FeLaO$_{3}$ perovskite (Pnma) by r2SCAN+U → calculated minimum direct energy gap 2.69 eV
pyrochlore Hf$_{2}$La$_{2}$O$_{7}$ (Fd$\bar{3}$m) by r2SCAN → calculated minimum direct energy gap 4.84 eV, calculated energy gap including spin-orbit interaction 4.70 eV; vs experiment: Hf2La2O7 (pyrochlore, Fd-3m): optical gap 5.55 eV (film, indirect, annealed at 950 C, transmittance Tauc plot)
TaInTl$_{2}$Cl$_{8}$ (P2/m) by r2SCAN+rVV10 → calculated minimum direct energy gap 0.91 eV, calculated energy gap including spin-orbit interaction 0.87 eV
C$_{7}$H$_{7}$CeN$_{2}$O$_{8}$ (P$\bar{1}$) by r2SCAN+rVV10 → calculated minimum direct energy gap 0.35 eV
TiPtSe$_{4}$ (P2/m) by r2SCAN+rVV10 → calculated minimum direct energy gap 0.27 eV, calculated energy gap including spin-orbit interaction 0.00 eV
GaSeCl (Pmn2$_{1}$) by r2SCAN+rVV10 → calculated minimum direct energy gap 3.26 eV
V$_{2}$O$_{5}$ (C2/m) by r2SCAN+rVV10 → calculated minimum direct energy gap 2.06 eV; vs experiment: V2O5 (Pmmn): smallest direct gap 2.3 eV (powder, diffuse reflectance)
alpha-FeBiO$_{3}$ by r2SCAN+U → calculated minimum direct energy gap 2.69 eV, calculated energy gap including spin-orbit interaction 2.50 eV
Ca4Bi2O9 (P-3c1) by r2SCAN → calculated minimum direct energy gap 2.17 eV, calculated energy gap including spin-orbit interaction 2.12 eV
Ti$_{0.359}$Zr$_{0.641}$S$_{2}$ (P$\bar{3}$m1), random solid solution by HSE06 → calculated minimum direct energy gap 1.78 eV, calculated bowing parameter b of the energy gap 0.33 eV
AgSbI (P$\bar{1}$) by r2SCAN+rVV10 → calculated minimum direct energy gap 1.13 eV, calculated energy gap including spin-orbit interaction 0.25 eV
TaLaON$_{2}$ (Fmmm) by r2SCAN → calculated minimum direct energy gap 1.09 eV, calculated energy gap including spin-orbit interaction 0.99 eV; vs experiment: TaLaON2 (alloy, Imma): band gap 2.0 eV (optical measurement); TaLaON2 (phase not stated): optical gap 2.0 eV (powder, diffuse reflectance onset)